Q: What does DFT-r2SCAN give for MnIn2GeO6 in R3?
A: The largest on-site spin moment is 4.291 μB.

Task: estimate the DFT-PBEsol result for cubic MnCaF₆ in Fm-3m.
Answer: largest on-site spin moment 2.667 μB

Q: What does DFT-PBEsol give for M-type TaTbO₄?
A: The largest on-site spin moment is 5.848 μB.
In experiments on it, the ordered moment is 7.5 μB (monoclinic fergusonite (M), for Tb, 1.5 K, powder neutron diffraction).

Task: estimate the DFT-PBEsol result for Mo substituting for Nb in NbVO5 in Pmn21 (12.5% Mo) (remark: doubtful: differences from other cells or methods may come from unequal k-meshes, smearings or other settings).
Answer: largest on-site spin moment 0.429 μB

Q: What does HISS give for a 2D slab of triclinic V₂NiF₁₂ in P-1 (1 ML)?
A: The largest on-site spin moment is 1.812 μB.

Q: What does DFT-HSE06 give for the (110) face of orthorhombic GaCr₂V₂Se₈ in Imm2 (film thickness 5.0 Å)?
A: The largest on-site spin moment is 3.141 μB.

Task: estimate the DFT-r2SCAN result for the (001) face of monoclinic RuTl₂Cl₂Br₄ in C2/m (film thickness 5.8 Å).
Answer: largest on-site spin moment 1.422 μB

Q: What does DFT-HSE06 give for cubic UNaKCsCl₆ in F-43m?
A: The largest on-site spin moment is 2.912 μB.

Task: estimate the DFT-PBEsol result for a (001) thin film of VSiO₃ (thickness ≈ 10 Å, indices referred to the ordered cell) (remark: not the ground state).
Answer: largest on-site spin moment 2.064 μB

Task: estimate the LDA+U result for a sheet of DySI in Pmmn (1 layer) (remark: not the ground state).
Answer: largest on-site spin moment 4.934 μB

Q: What does SOGGA11 give for monoclinic CuRbCl₃ in C2/c?
A: The largest on-site spin moment is 0.543 μB.

Q: What does DFT-HSE06 give for the (110) face of cubic RuNaRb₂F₆ in Fm-3m (film thickness 9.0 Å)?
A: The largest on-site spin moment is 0.737 μB.

Q: What does DFT-r2SCAN give for a (11-20) thin film of BeK₂Rb₂As₂ (around 8 Å in thickness, indices relative to the ordered structure's axes, outermost Be exchanged for Fe)?
A: The largest on-site spin moment is 3.291 μB.

Task: estimate the PBEsol+SOC result for C incorporated on the O sublattice (C_O) (next to 2 Zr) in Ruddlesden-Popper ZrBa₂O₄ (sublattice concentration 1/20) (remark: doubtful: differences from other cells or methods may come from unequal k-meshes, smearings or other settings).
Answer: largest on-site spin moment 0.664 μB

Task: estimate the DFT-r2SCAN result for the (110) face of cubic CrRb₃H₆ in Fm-3m (film thickness 9.3 Å).
Answer: largest on-site spin moment 2.358 μB

Task: estimate the DFT-r2SCAN result for Ta incorporated on the Sr sublattice (Ta_Sr) in tetragonal TiSrO₃ (sublattice concentration 1/8) (remark: doubtful: differences from other cells or methods may come from unequal k-meshes, smearings or other settings).
Answer: largest on-site spin moment 0.286 μB

Q: What does DFT-r2SCAN give for a neutral O-site vacancy (V_O) (site 4 of 4) in rhombohedral Cr₂SrBa₂O₈ in R3m (26-atom simulation cell) (remark: doubtful)?
A: The largest on-site spin moment is 2.108 μB.

Q: What does DFT-HSE06 give for rhombohedral CrSb₃S₈ in R-3m?
A: The largest on-site spin moment is 2.888 μB.

Task: estimate the DFT-PBEsol result for a neutral O-site vacancy (V_O) in rhombohedral CsCO₃ in R-3c (40-atom simulation cell).
Answer: largest on-site spin moment 0.226 μB

Task: estimate the rVV10 result for a 2D slab of rhombohedral RuAg₂Br₆ in R-3 (1 ML).
Answer: largest on-site spin moment 1.112 μB

Q: What does r2SCAN+rVV10 give for Mo incorporated on the Zn sublattice (Mo_Zn) in ZnO (sublattice concentration 1/18) (remark: doubtful: the result may have an error that comes from the set-up or the analysis)?
A: The largest on-site spin moment is 1.210 μB.

Task: estimate the DFT-PBEsol result for Cs2NaFeCl6 in I4/mmm.
Answer: largest on-site spin moment 3.900 μB
As measured, Cs2NaFeCl6 (Fm-3m) has an ordered moment of 3.4 μB (for Fe, 1.5 K, neutron powder diffraction).

Q: What does DFT (LDA) give for neutral interstitial Cd (Cdᵢ) in monoclinic Hg₂CdSeTe₂ in Cm (36-atom simulation cell)?
A: The largest on-site spin moment is 0.000 μB.

Q: What does PBEsol+SOC give for the (010) face of monoclinic PrLiO₂ in P2₁/c (film thickness 6.0 Å)?
A: The largest on-site spin moment is 1.809 μB and the maximum absolute site-resolved orbital moment m_orb is 1.367 μB.

Q: What does optPBE-vdW give for a (100) thin film of NiSr₂O₃Cl (thickness: approx. 8 Å)?
A: The largest on-site spin moment is 0.795 μB.

Task: estimate the r2SCAN+D3(BJ) result for a neutral Ag antisite on the Sr site (Ag_Sr) in monoclinic AuAgSr₂O₄ in C2/m (24-atom simulation cell).
Answer: largest on-site spin moment 0.202 μB

Task: estimate the BLYP result for trigonal W₃Ti₂C₂N₃ in P3m1 (remark: doubtful).
Answer: largest on-site spin moment 0.003 μB

Q: What does DFT-r2SCAN give for the (110) face of cubic FeNaFr₂Cl₆ in Fm-3m (film thickness 11.0 Å)?
A: The largest on-site spin moment is 4.068 μB.

Q: What does DFT (LDA) give for NiC2O4 in P21/c (remark: not the ground state)?
A: The largest on-site spin moment is 1.566 μB.

Task: estimate the DFT-r2SCAN result for UPt2Si2 in Fmmm (remark: doubtful: it relaxed to a cell whose proportions differ from the given one's by over 8%).
Answer: largest on-site spin moment 2.379 μB
When UPt2Si2 (P4/nmm) is measured, the ordered moment is 1.67 μB (for U).

Task: estimate the DFT-r2SCAN result for monoclinic MnMg₂O₃ in C2/m.
Answer: largest on-site spin moment 4.357 μB

Q: What does DFT-HSE06 give for cubic RuKFr₂F₆ in Fm-3m?
A: The largest on-site spin moment is 0.741 μB.